AlAs4B3 (space group Pmm2); GFN1-xTB (tight binding) (remark: doubtful: it relaxed to a cell whose proportions differ from the given one's by over 8%); near-Fermi-level density of states (DOS, window half-width ≈ 0.2 eV) 0.146 states/eV per atom
GeSi3Ti3Zr (space group Pm), +3.6% biaxial strain in the (001) plane; DFT-r2SCAN; near-Fermi-level density of states (DOS, window half-width ≈ 0.2 eV) 0.376 states/eV per atom; strain energy 32.51 meV/atom; average in-plane normal stress (+ tensile, − compressive) 8.913 GPa
ordered Ti0.5Zr0.5N (space group P-6m2), on the lattice of HfZrN2; DFT-PBE; near-Fermi-level density of states (DOS, window half-width ≈ 0.2 eV) 0.644 states/eV per atom; mean Fermi velocity ⟨vF⟩ 2.664 10⁵ m/s; electron spin polarization in an energy window around EF 28.04 %; largest on-site spin moment 0.410 Bohr magnetons
CoFeNiPd (space group P4mm); DFT-PBEsol; near-Fermi-level density of states (DOS, window half-width ≈ 0.2 eV) 0.974 states/eV per atom; electron spin polarization in an energy window around EF -69.28 %; largest on-site spin moment 2.794 Bohr magnetons
B2 CoAl (space group Pm-3m); DFT-PBEsol; near-Fermi-level density of states (DOS, window half-width ≈ 0.2 eV) 0.443 states/eV per atom; mean Fermi velocity ⟨vF⟩ 3.135 10⁵ m/s
Al5CuMoW (space group P4/mmm), -1.6% biaxial strain in the (001) plane; DFT (LDA) (remark: doubtful); near-Fermi-level density of states (DOS, window half-width ≈ 0.2 eV) 0.119 states/eV per atom
AuCu3-type lanthanum tristannide; DFT-r2SCAN (remark: doubtful); near-Fermi-level density of states (DOS, window half-width ≈ 0.2 eV) 0.552 states/eV per atom; mean Fermi velocity ⟨vF⟩ 6.044 10⁵ m/s
N4NbZr3 (space group Pm-3m); DFT-PBE; near-Fermi-level density of states (DOS, window half-width ≈ 0.2 eV) 0.416 states/eV per atom; Voigt–Reuss–Hill shear modulus 147.9 GPa; isotropic Young's modulus in the Voigt–Reuss–Hill (VRH) scheme 373.5 GPa; elastic constant C11 579.2 GPa; elastic constant C12 103.9 GPa; elastic constant C44 106.6 GPa
AgAl4Cu (space group P4/mmm); DFT-PBEsol; near-Fermi-level density of states (DOS, window half-width ≈ 0.2 eV) 0.327 states/eV per atom
BePb2SrTi (space group P4/nmm), +1.5% biaxial strain in the (001) plane, other dimensions held; MS2 (remark: doubtful); near-Fermi-level density of states (DOS, window half-width ≈ 0.2 eV) 0.487 states/eV per atom; largest on-site spin moment 1.305 Bohr magnetons
Ir (space group Im-3m); DFT-PBE (remark: doubtful); near-Fermi-level density of states (DOS, window half-width ≈ 0.2 eV) 1.691 states/eV per atom; mean Fermi velocity ⟨vF⟩ 4.026 10⁵ m/s
L12 FeNi3 (space group Pm-3m); optB88-vdW; near-Fermi-level density of states (DOS, window half-width ≈ 0.2 eV) 0.758 states/eV per atom; mean Fermi velocity ⟨vF⟩ 2.885 10⁵ m/s; electron spin polarization in an energy window around EF -59.86 %; largest on-site spin moment 2.901 Bohr magnetons [experimental value: ordered moment = 2.97 μB (Cu3Au type, for Fe, ordered, neutron diffraction)]
FeO2Sr (space group P4/mmm), +2.4% biaxial strain in the (001) plane, other dimensions held; DFT-PBEsol; near-Fermi-level density of states (DOS, window half-width ≈ 0.2 eV) 0.470 states/eV per atom; mean Fermi velocity ⟨vF⟩ 3.245 10⁵ m/s; electron spin polarization in an energy window around EF -69.43 %; largest on-site spin moment 2.748 Bohr magnetons; strain energy 14.65 meV/atom; average in-plane normal stress (+ tensile, − compressive) 7.456 GPa [experimental value: unstrained FeO2Sr (P4/mmm): ordered moment = 3.6 μB (for Fe, 10 K, neutron powder diffraction)]
GeHfRh (space group P-62m), -1% uniaxial strain along [0001]; DFT-PBE; near-Fermi-level density of states (DOS, window half-width ≈ 0.2 eV) 0.716 states/eV per atom; strain energy 0.576 meV/atom; uniaxial stress σ (positive in tension) -1.242 GPa
FeNiB2 (space group Pmc21); revPBE (remark: doubtful); near-Fermi-level density of states (DOS, window half-width ≈ 0.2 eV) 0.219 states/eV per atom
C2Ge3 (space group Cm), +1.5% biaxial strain in the (001) plane, other dimensions held; DFT-PBE; near-Fermi-level density of states (DOS, window half-width ≈ 0.2 eV) 0.226 states/eV per atom; strain energy 3.177 meV/atom; average in-plane normal stress (+ tensile, − compressive) 2.700 GPa
TiBNP (space group P-6m2); rev-vdW-DF2; near-Fermi-level density of states (DOS, window half-width ≈ 0.2 eV) 0.267 states/eV per atom; mean Fermi velocity ⟨vF⟩ 5.479 10⁵ m/s
GaMn2NNi (space group P4/mmm), +5.4% shear strain between [001] and [100]; vdW-DF-cx; near-Fermi-level density of states (DOS, window half-width ≈ 0.2 eV) 0.565 states/eV per atom; electron spin polarization in an energy window around EF -4.17 %; largest on-site spin moment 1.614 Bohr magnetons; strain energy 6.231 meV/atom; shear stress τ 3.618 GPa
AuIrMo6 (space group Pm-3), +2% biaxial strain in the (110) plane; rev-vdW-DF2; near-Fermi-level density of states (DOS, window half-width ≈ 0.2 eV) 1.056 states/eV per atom
FeHfTa2 (space group P4/mmm); DFT (LDA); near-Fermi-level density of states (DOS, window half-width ≈ 0.2 eV) 0.881 states/eV per atom; mean Fermi velocity ⟨vF⟩ 3.540 10⁵ m/s; electron spin polarization in an energy window around EF -0.07 %; largest on-site spin moment 0.545 Bohr magnetons
GaInNSb (space group P3m1); DFT-PBEsol; near-Fermi-level density of states (DOS, window half-width ≈ 0.2 eV) 0.257 states/eV per atom
Co2MnPb2Ru (space group P-3m1), +1.5% uniaxial strain along [1-100], other dimensions held; revPBE; near-Fermi-level density of states (DOS, window half-width ≈ 0.2 eV) 0.576 states/eV per atom; electron spin polarization in an energy window around EF 14.32 %; largest on-site spin moment 3.413 Bohr magnetons
ordered Zr0.5Hf0.5Si (space group Pmmn); rSCAN; near-Fermi-level density of states (DOS, window half-width ≈ 0.2 eV) 0.372 states/eV per atom
LiIn (space group Fd-3m); DFT-PBE; near-Fermi-level density of states (DOS, window half-width ≈ 0.2 eV) 0.220 states/eV per atom; mean Fermi velocity ⟨vF⟩ 6.411 10⁵ m/s
Hf2Se3Te3Zr (space group Cm), +2% uniaxial strain along [010]; vdW-DF2; near-Fermi-level density of states (DOS, window half-width ≈ 0.2 eV) 0.151 states/eV per atom
Ge2NiPd (space group Pmn21), -4.5% biaxial strain in the (001) plane, other dimensions held; DFT-r2SCAN; near-Fermi-level density of states (DOS, window half-width ≈ 0.2 eV) 0.269 states/eV per atom; strain energy 72.17 meV/atom; average in-plane normal stress (+ tensile, − compressive) -19.22 GPa
Bi2Te (space group P4/nmm); PBEsol+D3(BJ); near-Fermi-level density of states (DOS, window half-width ≈ 0.2 eV) 0.592 states/eV per atom
W2GeSi3 (space group Cm), -3.6% biaxial strain in the (001) plane, other dimensions held; DFT-PBE; near-Fermi-level density of states (DOS, window half-width ≈ 0.2 eV) 0.111 states/eV per atom; strain energy 67.83 meV/atom; average in-plane normal stress (+ tensile, − compressive) -23.23 GPa
NbSe4W (space group P-6m2); DFT-PBE; near-Fermi-level density of states (DOS, window half-width ≈ 0.2 eV) 0.480 states/eV per atom
Mn3Pt (space group Pm-3m); PW91 (remark: not the ground state); near-Fermi-level density of states (DOS, window half-width ≈ 0.2 eV) 1.124 states/eV per atom; electron spin polarization in an energy window around EF 13.94 %; largest on-site spin moment 0.824 Bohr magnetons [experimental value: ordered moment = 3 μB (for Mn, give or take 0.3, at 77 K, by neutron diffraction, on a powder)]
BRe3 (space group Cmcm), at 8 GPa; PBE+rVV10L; near-Fermi-level density of states (DOS, window half-width ≈ 0.2 eV) 0.558 states/eV per atom
BiCl2P2Ta (space group P-6m2); r2SCAN+D3(BJ); near-Fermi-level density of states (DOS, window half-width ≈ 0.2 eV) 0.533 states/eV per atom